{"compound": "rhombohedral HfMg₂SiO₆", "space_group": "R3, rhombohedral", "method": "PBEsol+U", "computed band gap [eV]": 4.7}
{"compound": "monoclinic HfSc₄GeSi₂O₁₄", "space_group": "Cm, monoclinic", "system": "at the lattice parameters of In₄HfGeSi₂O₁₄", "method": "r2SCAN", "computed smallest direct gap [eV]": 4.785}
{"compound": "Ta3CB2", "space_group": "Amm2", "method": "MACE-MPA-0 (machine-learned potential)", "energy of formation [eV/atom]": -0.3}
{"compound": "Al₄Se₃S", "system": "sheet", "method": "PBE", "electron affinity [eV]": 3.9}
{"compound": "orthorhombic Nb₃N₂O₃", "space_group": "Cmc2₁, orthorhombic", "method": "SCAN", "density of states within about 0.4 eV of the Fermi level [states/eV per atom]": 0.256}
{"compound": "trigonal V₂HfN₃", "space_group": "P3̄m1, trigonal", "method": "r2SCAN", "density of states within about 0.2 eV of the Fermi level [states/eV per atom]": 0.690}
{"compound": "rhombohedral lead niobate", "space_group": "R3, rhombohedral", "method": "MACE-MPA-0 (machine-learned potential)", "volume [Å³/atom]": 15, "measured": "PbNb2O6 (R3m): volume = 13.62 Å³/atom (diffraction)"}
{"compound": "hexagonal AlInO₃", "space_group": "P6₃/mmc, hexagonal", "system": "biaxially strained by +1.5% in the (0001) plane", "method": "PBE", "computed smallest direct gap [eV]": 2.581}
{"compound": "tetragonal Sn₂AuCu₂Ni", "space_group": "I4mm, tetragonal", "method": "PBEsol", "volume [Å³/atom]": 16}
{"compound": "trigonal NiPdGe", "space_group": "P3m1, trigonal", "system": "biaxially strained by +1.6% in the (0001) plane", "method": "PBEsol", "remark": "doubtful: it relaxed to a cell whose proportions differ from the given one's by over 8%", "computed band gap [eV]": 0.0}
{"compound": "K2TaNbO6", "space_group": "Fm-3m", "method": "PBE", "computed band gap [eV]": 1.8, "measured": "KTa0.5Nb0.5O3 (alloy): band gap = 3.6 eV"}
{"compound": "Nb2AsP", "space_group": "Imm2", "system": "-1% uniaxial strain along [100]", "method": "PBE", "lowest optical phonon at the zone centre (negative if imaginary) [cm⁻¹]": 155.9}
{"compound": "orthorhombic CoCdO₂", "space_group": "Pmmm, orthorhombic", "method": "PBE", "largest spin moment on one atom [μB]": 2.503}
{"compound": "orthorhombic Zr₂HfO₆", "space_group": "Immm, orthorhombic", "method": "LDA", "volume [Å³/atom]": 11}
{"compound": "orthorhombic In₂Sc₂YN₅", "space_group": "Cmcm, orthorhombic", "method": "PBEsol", "energy of formation [eV/atom]": -1.1}
{"compound": "SrAl2ZrO6", "space_group": "R32", "method": "PBE", "remark": "doubtful", "hole mass (harmonic mean over directions) [m_e]": 1.998}